{"formula": "wurtzite boron monophosphide", "sg": "P6₃mc, #186", "case": "(112̄0) facet, film thickness 4.7 Å", "xc": "PBE+D3(BJ)", "remark": "doubtful: it includes the strain energy of another functional's geometry", "γ_surf [J/m^2]": 2.18}
{"formula": "Si4C", "sg": "I-4m2", "case": "Sb substituting for Si (site 5 of 5), 12.5% Sb", "xc": "optB88-vdW", "electronic density of states near the Fermi level (within about 0.4 eV) [states/eV per atom]": 0.205}
{"formula": "4H-gallium monoselenide", "case": "ultrathin sheet, 4L", "expt.": "GaSe (P63mc): band gap 2.3 eV (film, 3 layers, 77 K, scanning tunnelling spectroscopy)", "xc": "rev-vdW-DF2", "calculated minimum direct band gap [eV]": 1.030}
{"formula": "sphalerite-type cadmium(II) telluride", "expt.": "band gap 1.44 eV (298 K)", "xc": "PBE0@PBE", "calculated energy band gap [eV]": 2.01}
{"formula": "M'-yttrium orthotantalate", "expt.": "formation enthalpy -2067 kJ/mol (M' monoclinic, powder, 298 K, oxide melt solution calorimetry with literature oxide enthalpies)", "xc": "DFT-LDA", "remark": "doubtful: it includes the strain energy of another functional's geometry", "heat of formation [eV atom⁻¹]": -3.66}
{"formula": "SiSeS", "sg": "I2₁2₁2₁, #24", "xc": "SevenNet-l3i5+D3(BJ) (machine-learned potential)", "heat of formation [eV atom⁻¹]": -0.58}
{"formula": "B₂NP", "sg": "R3m, #160", "xc": "GGA-PBE", "cell volume per atom [Å^3/atom]": 8.9}
{"formula": "WMoSe4", "sg": "P-6m2", "expt.": "Mo0.5W0.5Se2 (monolayer, P63/mmc): optical gap 1.63 eV (monolayer, 12 K, photoluminescence)", "xc": "PBE0", "calculated largest gap near E_F [eV]": 2.137, "calculated occupied-unoccupied gap [eV]": 2.137}
{"formula": "Mg6Sb3As", "sg": "R-3m", "xc": "SCAN", "CBM effective mass [m_0]": 0.26}
{"formula": "Pt₅NiSi₃", "sg": "Amm2, #38", "case": "(010) facet, film thickness 22.5 Å", "xc": "r²SCAN", "remark": "doubtful: it includes the strain energy of another functional's geometry", "γ_surf [J/m^2]": 1.48}
{"formula": "rock-salt stannous selenide", "sg": "Fm3̄m, #225", "xc": "r²SCAN", "largest normal-mode wavenumber at the simulation cell's Brillouin-zone center [1/cm]": 82.14}
{"formula": "rock-salt sodium fluoride", "sg": "Fm3̄m, #225", "expt.": "volume 12.49 Å³/atom (341 K, diffraction)", "xc": "r2SCAN+rVV10", "cell volume per atom [Å^3/atom]": 11.9}
{"formula": "W₄S₃O₅", "sg": "Cm, #8", "xc": "PBE+D3(BJ)", "average interlayer spacing [Å]": 5.838}
{"formula": "PbSnTe₂", "case": "(110)-oriented film, around 10 Å thick, {100} surface in the parent cubic setting, substitutional Ge on the outermost Sn sites", "xc": "GGA-PBEsol", "ionization potential (IP) [eV]": 4.57}
{"formula": "PbCdSnTeSe₂", "sg": "Cm, #8", "xc": "GGA-PBEsol", "heat of formation [eV atom⁻¹]": -0.40}
{"formula": "CoNiAl₂", "sg": "I4/mmm, #139", "xc": "EAM (force field)", "cell volume per atom [Å^3/atom]": 11.5}
{"formula": "TaWS4", "sg": "P-6m2", "xc": "GGA-PBE", "electronic density of states near the Fermi level (within about 0.4 eV) [states/eV per atom]": 0.332}
{"formula": "Ge3Si", "sg": "P-1", "case": "neutral Ge vacancy (next to 2 Ge and 2 Si), 32-atom cell, Si-rich", "xc": "GGA-PBEsol", "ΔE_f [eV]": 2.97}
{"formula": "Si4C3Ge", "sg": "Amm2", "case": "neutral C interstitial, 48-atom cell, from the pure elements", "xc": "r²SCAN", "ΔE_f [eV]": 1.97}
{"formula": "cobaltous chloride", "case": "neutral Co-on-Cl antisite in a sheet, Cl-rich environment, 36 atoms per supercell", "xc": "PET-OMat-S (machine-learned potential)", "ΔE_f [eV]": 5.85}
{"formula": "SbBN₂", "sg": "P3m1, #156", "case": "S substitutional on N (site 4 of 4), 1 of 16 replaced", "xc": "DFT-LDA", "remark": "doubtful", "electronic density of states near the Fermi level (within about 0.4 eV) [states/eV per atom]": 0.132}
{"formula": "TaSnS₂Se₂", "sg": "Pm, #6", "case": "Cl substitutional on S (next to 2 Sn and 1 Ta), 1 of 8 replaced", "xc": "r2SCAN+D3(BJ)", "electronic density of states near the Fermi level (within about 0.4 eV) [states/eV per atom]": 0.295}
{"formula": "anatase-type zirconium(IV) oxide", "sg": "I4₁/amd, #141", "case": "neutral vacant Zr site, O-rich environment, 30 atoms per supercell", "xc": "GGA-PBE", "ΔE_f [eV]": 6.98}
{"formula": "PdAu", "sg": "P4/nmm, #129", "case": "Cu substitutional on Pd, 1 of 16 replaced", "xc": "LAK", "remark": "doubtful", "electronic density of states near the Fermi level (within about 0.4 eV) [states/eV per atom]": 0.616}
{"formula": "NbTa₂TiO₈", "sg": "P1̄, #2", "xc": "GGA-PBEsol", "cell volume per atom [Å^3/atom]": 11.4}
{"formula": "Ni2In3", "sg": "P-3m1", "case": "Pb substituting for In (11-fold site), 1 in 18", "xc": "GGA-PBEsol", "substitution energy E_sub [eV]": 0.69}
{"formula": "TaWMo2Si8", "sg": "Cmm2", "case": "(010) surface, 7.9 Å film", "xc": "revPBE", "remark": "doubtful: it includes the strain energy of another functional's geometry", "γ_surf [J/m^2]": 2.21}
{"formula": "HfNi", "case": "(010)-oriented film, ~15 Å thick, outermost Hf replaced by Zr", "xc": "GGA-PBEsol", "WF [eV]": 3.65}
{"formula": "LiInSnO₄", "sg": "Pmc2₁, #26", "case": "neutral vacant Li site, cell size N_atoms = 28", "xc": "DFT-LDA", "net magnetic moment of the simulation cell (spin only) [μB]": 1, "largest on-site spin moment [μB]": 0.479}
{"formula": "KYS2", "sg": "R-3m", "case": "(11-20) surface, 4.0 Å film", "xc": "GGA-PBE", "ionization potential (IP) [eV]": 5.34}
{"formula": "In₂GaP₂As", "sg": "Imm2, #44", "case": "(100) facet, film thickness 8.3 Å", "xc": "GGA-PBE", "ionization potential (IP) [eV]": 5.18}
{"formula": "titanium orthosilicate", "sg": "P2/c, #13", "case": "(001) facet, film thickness 8.9 Å", "xc": "GGA-PBE", "calculated minimum direct band gap [eV]": 1.879}